{"formula": "BiF₆KSr", "sg": "Imm2, orthorhombic", "xc": "HSE06", "formation energy per atom [eV/atom]": -3.11}
{"formula": "KTaS3", "sg": "Cc", "xc": "HSE06", "theoretical lowest direct bandgap [eV]": 1.88}
{"formula": "HgCmF5", "sg": "P63/mmc", "xc": "r²SCAN", "remark": "the magnetic order is undecided", "largest local moment [μ_B]": 6.47, "saturation magnetization [T]": 0.85, "FM stabilisation energy against the most favourable competing order [meV per magnetic atom]": 0.0}
{"formula": "Au₂BaF₄", "sg": "P4/mmm, tetragonal", "xc": "r2SCAN+rVV10", "net magnetization [μB per atom]": 0.00}
{"formula": "C₃Ca₂", "sg": "Pnnm, orthorhombic", "xc": "r²SCAN", "mass per unit volume [g cm⁻³]": 2.27, "energy above the lowest-energy combination of other phases [meV/atom]": 32, "cohesive energy per atom [eV/atom]": 5.65}
{"formula": "Cr₃O₈", "sg": "P3̄, trigonal", "xc": "r2SCAN+U", "mass per unit volume [g cm⁻³]": 3.09}
{"formula": "YPtCl7", "sg": "R3", "xc": "r2SCAN+D4", "mass per unit volume [g cm⁻³]": 3.55, "energy above the lowest-energy combination of other phases [meV/atom]": 30}
{"formula": "BeSiN2", "sg": "Cmmm", "xc": "r²SCAN", "theoretical lowest direct bandgap [eV]": 5.27}
{"formula": "AgIO₃ (silver iodate)", "sg": "C2, monoclinic", "xc": "PBEsol", "mass per unit volume [g cm⁻³]": 5.65, "expt.": "AgIO3 (orthorhombic, Pca21): density 5.89 g/cm³"}
{"formula": "H₆O₇Si₅", "sg": "C2, monoclinic", "xc": "PBE", "theoretical band gap E_g [eV]": 6.22}
{"formula": "Al₄CoNi₂", "sg": "P4/mmm, tetragonal", "xc": "r²SCAN", "V/N [Å³ per atom]": 13.1}
{"formula": "α-cobalt", "sg": "P6₃/mmc, hexagonal", "xc": "r²SCAN", "formation energy per atom [eV/atom]": 0.03, "expt.": "Co (face-centered cubic, Fm-3m): formation enthalpy 0.11 kcal/mol (298 K, relative to hexagonal Co)"}
{"formula": "Rb2Ti2O5", "sg": "C2/m", "xc": "r2SCAN+rVV10", "mass per unit volume [g cm⁻³]": 3.91, "cohesive energy per atom [eV/atom]": 5.81}
{"formula": "AlLiTe₄Zn₂", "sg": "I4̄, tetragonal", "xc": "HSEsol", "formation energy per atom [eV/atom]": -0.70}
{"formula": "B₄C₂LaTa₅", "sg": "Pmmm, orthorhombic", "case": "no spin", "xc": "PBE", "theoretical band gap E_g [eV]": 0.00}
{"formula": "AlNa₃P₂", "sg": "Ibam, orthorhombic", "xc": "r²SCAN", "mass per unit volume [g cm⁻³]": 1.97, "energy above the lowest-energy combination of other phases [meV/atom]": -67, "cohesive energy per atom [eV/atom]": 2.93, "expt.": "density 1.94 g/cm³ (orthorhombic, X-ray density)"}
{"formula": "C₄O₂S₄", "sg": "P2₁/c, monoclinic", "xc": "HSE06+D3", "theoretical lowest direct bandgap [eV]": 2.35, "mass per unit volume [g cm⁻³]": 2.10}
{"formula": "Cs₂Hf₅O₁₁", "sg": "C2/m, monoclinic", "xc": "r2SCANh", "net magnetization [μB per atom]": 0.00}
{"formula": "AgCl₇Ni₂", "sg": "P2/c, monoclinic", "xc": "r²SCAN", "V/N [Å³ per atom]": 25.9}
{"formula": "As₄S₇", "sg": "P1̄, triclinic", "xc": "a learned potential, which relaxed it where DFT didn't", "V (MLIP-relaxed) [Å³ per atom]": 24.06, "formation energy of the structure optimised solely with a machine-learnt potential [eV/atom]": -0.081, "E_hull (ML potential only, no DFT relaxation) [meV/atom]": 86}
{"formula": "RbLaF4", "sg": "Pnma", "xc": "r²SCAN", "net magnetization [μB per atom]": 0.00}
{"formula": "A15 vanadium-gallium", "sg": "Pm3̄n, cubic", "xc": "r²SCAN", "formation energy per atom [eV/atom]": -0.25}
{"formula": "MgS₇Tm₄", "sg": "P6₃, hexagonal", "xc": "r²SCAN", "mass per unit volume [g cm⁻³]": 5.36, "energy above the lowest-energy combination of other phases [meV/atom]": 59}
{"formula": "AsLiSr", "sg": "P2₁3, cubic", "xc": "r²SCAN", "mass per unit volume [g cm⁻³]": 3.43, "energy above the lowest-energy combination of other phases [meV/atom]": 95, "cohesive energy per atom [eV/atom]": 3.20}
{"formula": "PbSnTe₂", "sg": "R3̄m, rhombohedral", "xc": "rev-vdW-DF2", "formation energy per atom [eV/atom]": -0.34}
{"formula": "NaLuF₄ (sodium lutetium fluoride)", "sg": "I4₁/amd, tetragonal", "xc": "r²SCAN", "formation energy per atom [eV/atom]": -3.93}
{"formula": "Lu2O3", "sg": "R-3c", "xc": "r2SCANh", "theoretical lowest direct bandgap [eV]": 5.59, "mass per unit volume [g cm⁻³]": 9.74, "expt.": "Lu2O3 (Ia-3): band gap 5.5 eV (optical edge); Lu2O3 (Mn2O3 type, Ia-3): density 9.423 g/cm³ (293 K, X-ray)"}
{"formula": "RbBi2F7", "sg": "C2/m", "xc": "r2SCAN+rVV10", "mass per unit volume [g cm⁻³]": 6.33, "energy above the lowest-energy combination of other phases [meV/atom]": 50, "cohesive energy per atom [eV/atom]": 3.93}
{"formula": "Be₂N₂Yb", "sg": "P3̄m1, trigonal", "xc": "r²SCAN", "bulk elastic modulus [GPa]": 178}
{"formula": "NbRhSb", "sg": "P6₃mc, hexagonal", "xc": "r²SCAN", "theoretical band gap E_g [eV]": 0.00}
{"formula": "AgPS₄Zn", "sg": "I4̄, tetragonal", "xc": "r²SCAN", "net magnetization [μB per atom]": 0.00}
{"formula": "alpha-TiNBr", "sg": "Pmmn", "xc": "G₀W₀@r2SCAN", "theoretical difference between the direct and fundamental G0W0 band gaps without excitonic effects [eV]": 0.00}